Within LDA, rutile-type RuO2 ((001)-plane biaxial strain: +1%) is found to have an atomic volume of 10.2 Å³ per atom. Experiment gives unstrained RuO2 (P42/mnm) a volume of 10.46 Å³/atom (diffraction). ordered GaP0.25As0.75 in #38 was studied in GGA-PBE, where its atomic volume equals 23.0 Å³ per atom. Within PET-OMAD-S+D3(BJ) (machine-learned potential), ordered MoS1.5Te0.5 in #156 (+3% axial strain in the [0001] direction) is found to have an atomic volume of 18.2 Å³ per atom. ordered Cd0.5Zn0.5SnO3 in #146 (ordered R3 structure with 100% unlike-atom pairs) was studied in GGA-PBEsol, where its atomic volume equals 11.9 Å³ per atom. SbSBr in #62 ((100)-plane biaxial strain: +2.4%) was studied in PET-MAD-S 1.6+D3(BJ) (machine-learned potential), where its atomic volume equals 27.6 Å³ per atom. In experiments on unstrained SbSBr (Pnma), the volume is 26.18 Å³/atom (diffraction). B2 CoAl in Pm-3m was studied in rSCAN, where its atomic volume equals 11.2 Å³ per atom. Within GGA-PBE, CuO (copper oxide) in #131 (at 4 GPa) is found to have an atomic volume of 10.9 Å³ per atom. When CuO (C2/c) at ambient pressure is measured, the volume is 10.13 Å³/atom (diffraction). Within GGA-PBEsol, ordered Ge0.4Si0.6 in #44 (+0.5% axial strain in the [001] direction) is found to have an atomic volume of 21.1 Å³ per atom. Within PET-OMat-S (machine-learned potential), ordered Mo0.5W0.5N in #25 is found to have an atomic volume of 10.3 Å³ per atom. ordered Sc0.875In0.125N in #10 (at 6 GPa) was studied in GGA-PBE, where its atomic volume equals 11.4 Å³ per atom. Fe3C (iron carbide) in #62 was studied in PET-OMat-S (machine-learned potential), where its atomic volume equals 9.4 Å³ per atom. Experimentally, Fe3C (Pnma) has a volume of 9.69 Å³/atom (260 K, diffraction). Within PET-OMAD-S (machine-learned potential), ScTlS2 (scandium thallium sulfide) in #194 is found to have an atomic volume of 22.2 Å³ per atom. TlAgSe (thallium silver selenide) in #123 (at 15 GPa) was studied in SevenNet-0 (machine-learned potential), where its atomic volume equals 23.0 Å³ per atom. In experiments on TlAgSe (Pnma) at ambient pressure, the volume is 25.11 Å³/atom (diffraction). Within GGA-PBE, HfTi4C2N3 in #44 ((001)-plane biaxial strain: -1%) is found to have an atomic volume of 10.2 Å³ per atom. Li2CaGeO4 in #121 was studied in GGA-PBE, where its atomic volume equals 11.3 Å³ per atom. Experiment gives it a volume of 10.89 Å³/atom (diffraction). Within GGA-PBEsol, YNbO4 in P21/c (-0.5% biaxial strain in the (100) plane) is found to have an atomic volume of 12.9 Å³ per atom. In experiments on unstrained YNbO4 (C2/c), the volume is 12.36 Å³/atom (diffraction).